Calculated properties

Crystal	Symmetry	System	measured	Theory	Remark	Result
TaWMoN3	Amm2	-	-	PET-MAD-S 1.6 (machine-learned potential)	-	K_0 284 GPa
Zn2MgO3	P3m1, No. 156	-	Zn2MgO3 (alloy, P63mc): band gap 3.99 eV (film, optical transmission)	LDA (VWN)	-	calculated smallest direct gap 1.245 eV
Pb2HgTe3	Immm	-	-	PET-OMat-S (machine-learned potential)	without LO-TO splitting	top zone-centre optical mode 100 cm-1
ordered Si0.25Ge0.75C	P-43m, No. 215	+3% equibiaxial strain in (111)	-	MACE-MPA-0 (machine-learned potential)	-	mean atomic volume 13 Å^3/atom
Ga5InN5Sb	P3m1, No. 156	-	-	MACE-MPA-0 (machine-learned potential)	-	mean atomic volume 15 Å^3/atom
Co5Rh	Pmm2	-	-	MACE-MPA-0 (machine-learned potential)	-	K_0 207 GPa
Al2GaAs3	I-4m2, No. 119	fixed GaAl2P3 cell	-	PBEsol	-	K_0 115 GPa
NiSi	P63/mmc	-	NiSi (Pnma): volume 12.15 Å³/atom (diffraction)	PET-OMat-S (machine-learned potential)	-	mean atomic volume 13 Å^3/atom